Task: estimate the r2SCAN meta-GGA result for Cd5ZnSSe5 (Cm) (uniaxial strain ε = +2.4% along [010]).
Answer: volume 27.4 Å³ per atom

Q: What does PET-MAD-S 1.6+D3(BJ) (machine-learned potential) give for Mo4S3Se3Te2 (Pm) (remark: without LO-TO splitting)?
A: The highest zone-center phonon is 408 cm⁻¹.

Task: estimate the GLLB-SC result for GaAlAs2 (P3m1).
Answer: electron effective mass 0.09 electron masses

Q: What does PET-OMat-S (machine-learned potential) give for Bi2RuFeO6 (R3)?
A: The shear modulus (Hill average) is 33.03 GPa, the Young's modulus (Hill average) is 89.59 GPa, the elastic constant C11 is 186.8 GPa, the elastic constant C12 is 127.0 GPa, the elastic constant C13 is 70.57 GPa and the elastic constant C33 is 104.3 GPa.

Q: What does r2SCAN meta-GGA give for LaGa2 (P6/mmm)?
A: The density is 6.455 g/cm³, the mean distance to the nearest neighbour is 2.766 Å, the lattice constant a is 4.291 Å, the lattice constant c is 4.491 Å and the mean distance from the La site to its 12 nearest neighbours is 3.344 Å.
Experimentally, it has a = 4.329 Å (hexagonal).

Q: What does GFN1-xTB (tight binding) give for SnGe2Si (Cm) (+3% [100] uniaxial strain, lateral dimensions fixed)?
A: The energy relative to the unstrained cell is 8.155 meV/atom and the uniaxial stress, positive in tension is 3.333 GPa.

Q: What does r2SCAN meta-GGA give for Ge2Si5C5 (Cm) (at 4 GPa)?
A: The mean distance to the nearest neighbour is 1.820 Å.

Q: What does GGA-PBE give for SiGe (Pmma) (uniaxial strain ε = -1.6% along [001]) (remark: without LO-TO splitting)?
A: The highest zone-center phonon is 470 cm⁻¹.
In the lab, Si0.5Ge0.5 (diamond-type random alloy, Fd-3m) shows a highest zone-centre phonon of 490 cm⁻¹ (film, 300 K, Raman scattering).

Task: estimate the GGA-PBE result for Sc5N4P (C2/m) (-1.5% uniaxial strain along [010]).
Answer: density of states within about 0.2 eV of the Fermi level 0.086 states/eV per atom, energy relative to the unstrained cell 2.713 meV/atom and uniaxial stress, positive in tension -4.376 GPa

Task: estimate the PBE+D3(BJ) result for spinel Lu2CdS4.
Answer: theoretical smallest direct gap 1.125 eV
Measurements on it find a band gap of 2.5 eV (powder, 300 K, optical).

Q: What does GGA-PBE give for CsRbH2 (R-3m) (remark: without LO-TO splitting)?
A: The highest zone-center phonon is 688 cm⁻¹.

Q: What does MACE-MPA-0 (machine-learned potential) give for Sr2ZrRuO6 (C2/m)?
A: The volume is 13.5 Å³ per atom.

Q: What does PBE+D3(BJ) give for LuSe (Fm-3m) (at the lattice parameters of LuS) (remark: without LO-TO splitting)?
A: The highest zone-center phonon is 245 cm⁻¹.

Q: What does GGA-PBEsol give for a sheet of WMoS4 (-1.5% biaxial strain in its plane)?
A: The electron effective mass is 0.64 electron masses.

Q: What does PET-OMat-S (machine-learned potential) give for CoNiSb6 (C2/m) (+2% isotropic strain within the (001) plane)?
A: The volume is 24.8 Å³ per atom.

Task: estimate the vdW-DF2 result for rhombohedral BiAlO3 (R3c) (uniaxial strain ε = -1.2% along [0001]).
Answer: theoretical smallest direct gap 3.148 eV

Task: estimate the HSE06 hybrid DFT result for cubic BaTiO3 (Pm-3m) (-3% isotropic strain within the (111) plane).
Answer: theoretical smallest direct gap 3.026 eV
Measurements on unstrained BaTiO3 (Pm-3m) find a band gap of 3.41 eV (thermal gap from high-temperature equilibrium conductivity (above 600 C), conductivity minimum vs PO2).

Task: estimate the GGA-PBEsol result for CoCuIr4O8 (F-43m).
Answer: formation energy -0.47 eV per atom

Task: estimate the revPBE result for Co (Im-3m).
Answer: density of states within about 0.2 eV of the Fermi level 1.489 states/eV per atom, mean Fermi velocity 3.276 10⁵ m/s, spin polarisation near the Fermi level -79.91 % and largest spin moment on one atom 1.846 μB
In experiments on Co (Im-3m), the ordered moment is 1.7 μB (film, for Co).

Q: What does vdW-DF-C09 give for Zn2SSe (P3m1)?
A: The volume is 20.8 Å³ per atom.

Q: What does GGA-PBEsol give for Ti3Pd (Pm-3m)?
A: The bulk modulus is 144 GPa.

Q: What does GGA-PBEsol give for RuFeS4 (P2/m)?
A: The bulk modulus is 175 GPa.

Task: estimate the r2SCAN meta-GGA result for InGaNSb (Pmc2_1) (uniaxial strain ε = -1% along [001]).
Answer: lattice constant a 3.986 Å, lattice constant b 6.928 Å, lattice constant c 6.125 Å, density 6.290 g/cm³, mean distance to the nearest neighbour 2.202 Å and shortest distance from Sb to its first shell of neighbours 2.627 Å

Q: What does r2SCAN+rVV10 give for AuMnAs (P4/nmm) (remark: not the ground state; doubtful)?
A: The density of states within about 0.2 eV of the Fermi level is 0.338 states/eV per atom.